formula  space group  case  measured  method  remark  result
wurtzite-stannite CdCu₂SiS₄  -  Br_{S} (site 2 of 3), 1 in 16  undoped CdCu2SiS4 (Pmn21): optical gap = 2.52 eV (at an unstated temperature, by diffuse reflectance spectroscopy)  DFT-PBEsol  -  calculated widest gap near the Fermi level 0.658 eV; calculated gap between filled and empty levels 0.000 eV
ordered Ga₀.₅Al₀.₅As₀.₇₅Sb₀.₂₅  No. 35  Ge_{As} (site 1 of 2), 1 in 12  -  DFT-r2SCAN  doubtful  substitution energy 1.53 eV
W8Cr  I4/mmm  neutral W vacancy (14-fold site), 27-atom cell  -  DFT-r2SCAN  -  mean outward shift of the defect site's first shell of neighbours -0.008 Å; largest shift of a host atom 0.046 Å
Al₂CaO₄(010) surface  No. 11  3.8 Å film  -  DFT-r2SCAN  -  surface energy 1.05 J/m2
MgBe2Te3  Cc  (010) surface, 18.9 Å film  -  DFT-HSE06  -  mean distance to the nearest neighbour 2.475 Å; distance between the film's outermost nuclei 17.10 Å; shortest distance between two atoms 2.352 Å
ZnHgMgS₃(100) surface  No. 44  7.9 Å film  -  DFT-HSE06  -  calculated band gap 2.52 eV
NbO-type MoN  -  -  -  DFT-HSE06  -  density of states within about 0.4 eV of the Fermi level 0.281 states/eV per atom
Sn₂Cu₉Sb  No. 12  -  -  DFT-r2SCAN  -  density of states within about 0.4 eV of the Fermi level 0.271 states/eV per atom
tetragonal BaO₂  -  Be_{O}, 1 in 32  -  WC  doubtful: it includes the strain energy of another functional's geometry  substitution energy 2.76 eV
KVSe2  P63/mmc  (11-20) surface, 3.5 Å film  -  PBEsol+SOC  doubtful: it includes the strain energy of another functional's geometry  surface energy 0.47 J/m2
RhCu2In  I-4m2  (100) surface, 3.9 Å film  -  DFT-PBEsol  -  density of states within about 0.2 eV of the Fermi level 0.589 states/eV per atom
HgCd₂Te₃  No. 156  neutral V_{Cd} (site 4 of 4), 36-atom cell, from the pure elements  -  SevenNet-l3i5 (machine-learned potential)  -  defect formation energy 1.47 eV
BaCuAlSi2  I-4m2  As substituting for Si, 1 in 10  -  DFT-r2SCAN  -  lattice constant a 4.307 Å; lattice constant c 10.89 Å; mean distance from the doped site to its 5 nearest neighbours 2.750 Å; change in volume per atom 1.822 %
CoCa₅O₆  No. 12  neutral Caᵢ, 36-atom cell, from the pure elements  -  DFT (LDA)  doubtful: it includes the strain energy of another functional's geometry  defect formation energy -1.19 eV
Cu₂Pd₅NiPt₄  No. 139  -  -  EAM (force field)  -  transverse speed of sound in a polycrystal 2.025 km/s; elastic Debye temperature 281.8 K
Ni₂PdSc₃(110) surface  No. 123  9.0 Å film  -  DFT-HSE06  -  calculated band gap 0.00 eV
SnSTe  No. 74  neutral V_{Sn} (6-fold site), 36-atom cell, from the pure elements  -  DFT-PBEsol  -  defect formation energy 1.89 eV
ordered Hf₀.₇₅Ti₀.₂₅Se₂  No. 164  As_{Se} (site 3 of 4), 1 in 24  -  PBEsol+DMFT  -  largest lasting moment of a d shell in the paramagnet 0.000 μB; largest instantaneous moment of a d shell 1.468 μB
Ni₄PtFe₃  No. 139  Ga_{Pt}, 1 in 4  -  PBEsol+DMFT  -  largest lasting moment of a d shell in the paramagnet 2.400 μB; largest instantaneous moment of a d shell 2.678 μB
Cd2ZnWO6  P21/c  (010) surface, 11.0 Å film  -  DFT-r2SCAN  -  electron affinity 4.19 eV
CaAs2  P21/m  -  -  DFT-PBEsol  without LO-TO splitting  top optical phonon 246 cm-1
InZrSc  No. 107  -  -  DFT-PBEsol  -  bulk modulus 86 GPa
ZnCu₅Au₄(110) surface  No. 12  11.2 Å film  -  HSEsol  -  work function 4.72 eV
La₂BaSe₃  No. 164  -  -  PET-MAD-S 1.6 (machine-learned potential)  -  shear modulus (Hill average) 30.45 GPa; Young's modulus (Hill average) 78.48 GPa; elastic constant C11 101.1 GPa; elastic constant C12 36.08 GPa; elastic constant C13 46.59 GPa; elastic constant C33 96.93 GPa
Hg₂CdC₃N₆  No. 12  -  -  PET-OMat-S (machine-learned potential)  -  highest zone-centre vibration of the computed cell 1968 cm⁻¹
ordered In₀.₂₅Ga₀.₇₅P₀.₇₅Sb₀.₂₅(112̄0) surface  No. 156  4.0 Å film  -  DFT-PBEsol  -  ionization energy 5.51 eV
ScMnAlS4  Imma  neutral Sc-on-Mn antisite, 28-atom cell  -  r2SCAN+rVV10  doubtful: the moment doesn't fit the electron count, so bands are partly filled on this k-mesh  calculated gap between filled and empty levels 0.000 eV
Ni₆Pt₂Fe(001) surface  No. 12  14.4 Å film  -  DFT-r2SCAN  -  density of states within about 0.2 eV of the Fermi level 0.893 states/eV per atom; spin polarisation near the Fermi level -68.47 %; largest spin moment on one atom 3.201 μB
Ba2PoMnO6  Fm-3m  -  -  DFT-HSE06  not the ground state; doubtful  mean electron mass 0.27 m_e
HgCd₂Se₂Te  No. 8  P_{Se} (next to 2 Cd and 2 Hg), 1 in 12  -  DFT-r2SCAN  -  substitution energy 1.69 eV
AlNiTi₂(100) surface  No. 139  4.1 Å film  -  DFT-HSE06  -  density of states within about 0.2 eV of the Fermi level 0.678 states/eV per atom
MnPtSe3S  Pm  -  -  DFT-HSE06  -  calculated band gap 0.00 eV